compound  space group  system  method  remark  result  experiment
SrGaAlSe4  P4/nbm  (101) surface, film thickness 9.6 Å  HSE06  -  theoretical energy gap 2.92 eV  -
La2AgCu3As4  C222  Ge_{As} (site 2 of 3), 1-in-12 replacement  r²SCAN+SOC  -  average DOS within approximately ±0.4 eV of the Fermi level 0.184 states/eV per atom  -
Ti2NbCo6Pt3  Pm  Ni_{Pt} (next to 8 Co, 2 Nb and 2 Ti), 1-in-6 replacement  MACE-MPA-0 (machine-learned potential)  -  substitution energy E_sub 0.71 eV  -
HfTiS4  C2/m  sheet, 3 layers  rVV10  doubtful: the cells may differ in a second way, such as a distortion that only some of them made, so their differences needn't come from the stated change  theoretical energy gap 0.42 eV  -
TiRu2Ni2Al3  Cm  -  HISS  -  average DOS within approximately ±0.4 eV of the Fermi level 0.290 states/eV per atom  -
HfSn4SSe9  Cm  -  rev-vdW-DF2  doubtful: the gap is so narrow that the bands may be inverted  electron band mass 0.59 m0  -
Y4AsSe3  Pm-3m  Te_{Se}, 1-in-12 replacement  r2SCAN  -  substitution energy E_sub 1.26 eV  -
Mg2Zn3S4Se  Cm  (010) surface, film thickness 5.9 Å  OFR2  -  VBM depth below vacuum 5.95 eV  -
Sc2PbHfO6  R3  Mg_{Sc} (site 2 of 2), 1-in-8 replacement  DD-RSH-CAM  -  theoretical largest gap near EF 2.899 eV; theoretical HOMO-LUMO energy gap ΔEHL 1.798 eV; total spin moment per cell 1 μ_B; largest local spin magnetic moment μ_spin 0.204 μ_B  -
MgRuGa2  P21/c  (010) surface, 7.4 Å film  LDA  -  average DOS within approximately ±0.2 eV of the Fermi level 0.502 states/eV per atom  -
KCuSe  P6_3/mmc  -  HSE06  -  V/N 24.7 Å³/atom  volume 24.06 Å³/atom (diffraction)
V2TiGa2  P4/mbm  -  r2SCAN  -  average DOS within approximately ±0.4 eV of the Fermi level 0.802 states/eV per atom  -